* rock-salt ZnO (Fm-3m), (001) surface, 10.7 Å film: DFT (PBE) E$_{vac}$ − E$_{VBM}$ 5.07 eV; vs expt.: ZnO (P63mc): ionisation energy = 7.82 eV (photothreshold)
* orthorhombic Ta$_2$O$_5$ (Pmmn, #59), (0 1 0) face, 19.5 Å thick film: HSE06@PBE E$_{vac}$ − E$_{VBM}$ 6.81 eV
* monoclinic Hg$_3$O$_2$Cl$_2$ (P2$_1$/c, #14), (0 0 1) face, 9.6 Å thick film: PBE+D4 (remark: doubtful: the cells may differ in a second way, such as a distortion that only some of them made, so their differences needn't come from the stated change) E$_{vac}$ − E$_{VBM}$ 6.89 eV
* orthorhombic SiO$_2$ (C222$_1$, #20), (1 1 0) face, 13.0 Å thick film: DFT (PBEsol) E$_{vac}$ − E$_{VBM}$ 6.49 eV; vs expt.: SiO2 (amorphous): ionisation energy = 9.4 eV
* wurtzite CdS, (11$\bar{2}$0) face, 10.5 Å thick film: PBE0@PBE E$_{vac}$ − E$_{VBM}$ 7.10 eV; vs expt.: CdS (P63mc): ionisation energy = 7.26 eV (photoemission)
* CdI2-type SnSe$_2$, nanosheet, 1 monolayer: HSEsol E$_{vac}$ − E$_{VBM}$ 6.54 eV
* trigonal CdHgSeTe (P3m1, #156), (11$\bar{2}$0) face, 6.6 Å thick film: DFT (PBEsol) E$_{vac}$ − E$_{VBM}$ 5.41 eV
* 2H-Si$_{0.5}$Ge$_{0.5}$, (11$\bar{2}$0) face, 11.9 Å thick hydrogen-passivated film: r2SCAN meta-GGA E$_{vac}$ − E$_{VBM}$ 4.60 eV